DFT results

With SevenNet-0 (machine-learned potential), we obtain for HfScGa4 [#47] ((1,1) superlattice) a cell volume per atom of 17.7 Å3/atom.

Calculations on hexagonal close-packed Lu with DFT (r2SCAN) yield a cell volume per atom of 29.0 Å3/atom. When it is measured, the volume is 29.69 Å³/atom (diffraction).